DFT results

crystal; space group; system; lab value; theory; remark; result
IrNi2Si6; I4/mmm; -; -; MACE-MPA-0 (machine-learned potential); without LO-TO splitting; maximum zone-center phonon frequency (no LO-TO splitting) 340 cm^-1
WMn4; I4/m; -; -; DFT-PBEsol; -; volume 11.8 Å^3/atom
lithium tantalum selenide (LiTaSe3); R3c, No. 161; -; -; M11; -; calculated Eg (direct) 5.129 eV
NaGaCl3Br; Cm, No. 8; under uniaxial strain of -1.2% in the [010] direction; -; DFT-PBEsol; -; calculated Eg (direct) 3.696 eV
vanadium indium nitride (V3InN); Pm-3m, No. 221; -; -; PET-OMAD-S (machine-learned potential); -; bulk elastic modulus 192 GPa
Ti3VC2P2; P-6m2, No. 187; P-6m2 ordering, 15% unlike pairs; -; DFT (r2SCAN); -; "density 4.787 g cm⁻³; mean distance to the closest neighbouring atom 2.230 Å; lattice constant a 3.160 Å; cell length c 22.51 Å"
niobium germanide (NbGe); Immm, No. 71; under uniaxial strain of +1.5% in the [100] direction; -; DFT (r2SCAN); -; "DOS near EF (about ±0.2 eV) 0.266 states/eV per atom; ⟨vF⟩ 3.492 10⁵ m/s; elastic strain energy 1.760 meV atom⁻¹; applied uniaxial stress (σ > 0 for tension) 2.293 GPa"
magnesium beryllium cadmium telluride (Mg2BeCd3Te6); P3m1, No. 156; -1.5% (0001) biaxial strain, out-of-plane dimension fixed; -; PET-MAD-S 1.6 (machine-learned potential); -; "elastic strain energy 4.074 meV atom⁻¹; half-trace of the in-plane stress tensor (compression negative) -1.375 GPa"
Cu2CdSnSe3Te; Ama2; -; -; BEEF-vdW; doubtful: it includes the strain energy of another functional's geometry; formation energy from the elements -0.31 eV atom⁻¹
Ba2MnNbO6; Fm-3m; spins alternating (001) planes; -; DFT (r2SCAN); -; total magnetic moment per atom 0.00 μB per atom
intermetallic FeCo2Zn; Fm-3m, No. 225; -; -; DFT (r2SCAN); -; bulk elastic modulus 180 GPa
Nb2MoO8; Cmm2; +2% biaxial strain in the (001) plane; -; DFT-PBEsol; -; "directional harmonic mean hole mass ⟨1/mh*⟩⁻¹ 2.480 m_e; half-trace of the in-plane stress tensor (compression negative) 9.223 GPa"
C5H5NO3; Pnma, No. 62; 4 GPa; C5H5NO3 (Pnma): a = 7.254, b = 6.47, c = 12.273 Å (293 K, diffraction, on the paper's own axes); r2SCAN+D3(BJ); -; "lattice constant a 7.052 Å; unit-cell edge length b 5.608 Å; cell length c 11.54 Å; density 1.851 g cm⁻³; mean distance to the closest neighbouring atom 1.164 Å; shortest C nearest-neighbour distance 1.079 Å"
intermetallic Pt2Ni3Sn4; P3m1, No. 156; -; -; AM05; -; volume 17.3 Å^3/atom
intermetallic IrMn3Ag2; Pm, No. 6; -3% (001) biaxial strain, out-of-plane dimension fixed; -; hybrid DFT (HSE06); doubtful; "elastic strain energy 22.95 meV atom⁻¹; half-trace of the in-plane stress tensor (compression negative) -8.103 GPa"
cesium tantalum fluoride (CsTaF6); R-3m, No. 166; -; -; PET-MAD-S 1.6 (machine-learned potential); -; volume 18.9 Å^3/atom